[PBEsol] Ta4VMo, (110) film, about 9 Å thick, with Ti for the outermost V: work function Φ = 4.76 eV
[LDA] InAlSe2 (space group I4/mcm), (100) surface, 12.2 Å film: work function Φ = 5.33 eV
[r2SCAN] As2S2Se, Pb at the As position (site 2 of 2) in a sheet, 1/8 substitution (remark: doubtful): work function Φ = 5.98 eV
[HSE06] MnPd10(1 0 0) (space group C2/m, no. 12), film thickness 13.4 Å: work function Φ = 4.76 eV
[PBEsol] Fr3As (space group P63/mmc), (0001) surface, 11.3 Å film (remark: doubtful): work function Φ = 1.75 eV
[HSE12s] Ir4Rh(10-11) (space group R-3m, no. 166), film thickness 9.3 Å: work function Φ = 5.23 eV
[HISS+SOC] LaY4Ag (space group P4/mmm), (101) surface, 10.4 Å film: work function Φ = 3.06 eV
[PBEsol+SOC] PuB12(0 0 1) (space group Fm-3m, no. 225), film thickness 3.7 Å: work function Φ = 5.82 eV
[vdW-DF3-opt1] CoPS(1 1 0) (space group P2_1/c, no. 14), film thickness 11.3 Å: work function Φ = 5.11 eV
[PBEsol] PdNi2(10-10) (space group P-3m1, no. 164), film thickness 6.7 Å: work function Φ = 4.99 eV
[r2SCAN+SOC] W5Mo(1 1 0) (space group P4/mmm, no. 123), film thickness 4.5 Å: work function Φ = 4.63 eV
[PBEsol] Y2RhAl4Ge2 (space group I4/mmm), (100) surface, 6.2 Å film: work function Φ = 4.11 eV
[r2SCAN+SOC] LaZnAl(1 1 0) (space group C2/m, no. 12), film thickness 11.8 Å: work function Φ = 3.11 eV
[PBEsol] TaV5W6(0 0 1) (space group Immm, no. 71), film thickness 13.0 Å: work function Φ = 4.86 eV
[MS0] PdAu4Ag4(1 1 0) (space group I4/mmm, no. 139), film thickness 12.2 Å: work function Φ = 4.64 eV
[MGGAC] CaZrP(1 0 0) (space group P4/nmm, no. 129), film thickness 10.3 Å: work function Φ = 3.62 eV
[r2SCAN+D3(BJ)] GeSSe, As at the Se position in a sheet, As doping level: 12.5% (remark: doubtful): work function Φ = 3.98 eV
[optPBE-vdW] AgCu2Sn4, (10-11) film, about 7 Å thick (on the ordered crystal's own axes), with In for the outermost Sn: work function Φ = 4.15 eV
[PBEsol] ZrMnGe, (001) slab, approximately 14 Å thick, indexed in the ordered unit cell, with Ti on the outermost Zr sites: work function Φ = 4.12 eV
[PBEsol] rock-salt InSe (space group Fm-3m), (001) surface, 17.4 Å film: work function Φ = 4.25 eV; vs observed: InSe (R3m): work function 4.5 eV ((001) face, XPS secondary-electron cutoff)
[HSE06] RhCu5(10-10) (space group R32, no. 155), film thickness 7.6 Å: work function Φ = 4.41 eV
[r2SCAN+SOC] LaAgCu (space group C2/m), (100) surface, 8.1 Å film: work function Φ = 2.59 eV
[rMS-RPBEl] SrCa2Al(1 1 0) (space group P4mm, no. 99), film thickness 8.2 Å: work function Φ = 2.74 eV
[PBEsol] Ca3Pd4Bi2(0 0 1) (space group C2/m, no. 12), film thickness 8.9 Å: work function Φ = 2.81 eV